| formula | symmetry | system | theory | remark | result | experimental value |
|---|---|---|---|---|---|---|
| marcasite-type RuP2 | Pnnm | +3% uniaxial strain along [100] | r²SCAN | doubtful | elastic strain energy 13.80 meV per atom | - |
| Ru$_{4}$Ir | P-3m1, trigonal | - | r2SCAN+rVV10 | - | average volume per atom 14 Å3/atom | - |
| HfMoN2 | P-6m2 | - | WC | - | average volume per atom 12 Å3/atom | - |
| Tl2O | - | sheet, -3% biaxial strain in its plane | PBE+SOC | - | VBM depth below vacuum 4.6 eV | - |
| lanthanum tristannide | Pm-3m, cubic | using the LaPb$_{3}$ cell parameters | PBE | - | Voigt-Reuss-Hill Poisson ratio ν$_{VRH}$ 0.280; polycrystalline longitudinal elastic wave velocity v$_{l}$ 2.947 km s⁻¹; polycrystalline shear wave velocity 1.630 km s⁻¹; elastic Debye temperature θ$_{D}$ 172.4 K | unstrained LaSn3 (Pm-3m): Debye temperature = 205 K (calorimetric, experimental value quoted from Bucher et al.) |
| Li$_{2}$SnWO$_{6}$ | R3, rhombohedral | - | PBEsol | - | calculated band-gap energy 2.5 eV | - |
| ordered ZnS$_{0.5}$Se$_{0.5}$ | P3m1, trigonal | - | PBEsol | - | calculated minimum direct energy gap 1.395 eV | - |
| InScO$_{3}$ | P6$_{3}$/mmc, hexagonal | - | r²SCAN | - | formation enthalpy -2.8 eV per atom | - |
| AuCuMn$_{2}$Sb$_{2}$ | Cm, monoclinic | uniaxial strain ε = +0.5% along [001] | MACE-MPA-0 (machine-learned potential) | - | elastic strain energy 0.082 meV per atom; stress along the uniaxial loading direction (positive for tension) 0.253 GPa | - |
| CaFe$_{2}$S$_{4}$ | Imma, orthorhombic | using the CaFe$_{2}$Se$_{4}$ cell parameters | PBE | - | calculated band-gap energy 0.0 eV | - |
| ordered In$_{1.5}$Ga$_{0.5}$O$_{3}$ | R3, rhombohedral | - | PBEsol | - | formation enthalpy -1.7 eV per atom | - |
| ordered In$_{0.5}$Ga$_{0.5}$S | - | atomically thin sheet, using the InGaSe$_{2}$ cell parameters | PET-OMAD-S+D3(BJ) (machine-learned potential) | - | min. optical phonon freq. at Γ (imag. as negative) 49.21 cm^-1 | - |
| TiTaW | Imma, orthorhombic | uniaxial strain ε = -2.4% along [001] | EAM (force field) | - | elastic strain energy 5.116 meV per atom; stress along the uniaxial loading direction (positive for tension) -3.697 GPa | - |
| ordered Sn$_{0.5}$Ge$_{0.25}$Si$_{0.25}$O$_{2}$ | Cmmm, orthorhombic | - | rigid-ion Morse (force field) | - | B$_{0}$ 254 GPa | - |
| Co2Li11 | I-43m | - | PBE | not the ground state | net magnetic moment μ 0.2 μB/atom | - |
| Na2TaNbO6 | Fm-3m | - | r²SCAN | - | unit cell dimension a 7.896 Å; ρ$_{calc}$ 5.611 g/cc; average nearest-neighbor distance ⟨d$_{NN}$⟩ 2.137 Å | - |
| ordered GaTe$_{0.25}$Se$_{0.5}$S$_{0.25}$ | P3m1, trigonal | P3m1 atomic arrangement with 0% mixed pairs | PBE0@PBE | - | calculated band-gap energy 1.7 eV | - |
| NiAl3 | R-3m | - | PET-OMAD-S (machine-learned potential) | - | average volume per atom 14 Å3/atom | - |
| SrCdHf$_{2}$O$_{6}$ | Fm-3m, cubic | - | SCAN | doubtful: the gap is so narrow that the bands may be inverted | hole eff. mass (directional harmonic avg.) 1.576 m_e | - |
| moly disulfide | - | atomically thin sheet, +3% uniaxial strain along the shortest lattice vector | REBO (force field) | - | min. optical phonon freq. at Γ (imag. as negative) 280.3 cm^-1 | - |
| TiW | Cmmm, orthorhombic | under biaxial strain of +0.8% in the (010) plane | TPSS | - | density of states within about 0.2 eV of the Fermi energy 1.403 states/eV per atom; mean Fermi velocity ⟨v$_{F}$⟩ 3.939 10⁵ m/s | - |
| PbMg2SSe2 | P-3m1 | on the lattice of PbCd2SSe2 | LDA | - | calculated band-gap energy 1.1 eV | - |
| KNiO2 | I-42d | - | PBE | - | ρ$_{calc}$ 3.497 g/cc; average nearest-neighbor distance ⟨d$_{NN}$⟩ 2.074 Å; unit cell dimension a 5.710 Å; average distance from the Ni site to its 4 nearest neighbors 1.843 Å | - |
| hafnium(IV) oxide | Pca2$_{1}$, orthorhombic | - | r²SCAN | - | G$_{H}$ 118.9 GPa; Young's modulus E in the Hill approximation 302.8 GPa; Voigt-Reuss-Hill Poisson ratio ν$_{VRH}$ 0.274; polycrystalline longitudinal elastic wave velocity v$_{l}$ 6.037 km s⁻¹; polycrystalline shear wave velocity 3.369 km s⁻¹ | HfO2 (P21/c): shear modulus = 109.2 GPa (powder, sonic resonance at room temperature); HfO2 (monoclinic, P21/c): Young's modulus = 240 GPa (298 K); HfO2 (phase not stated): Poisson's ratio = 0.2 |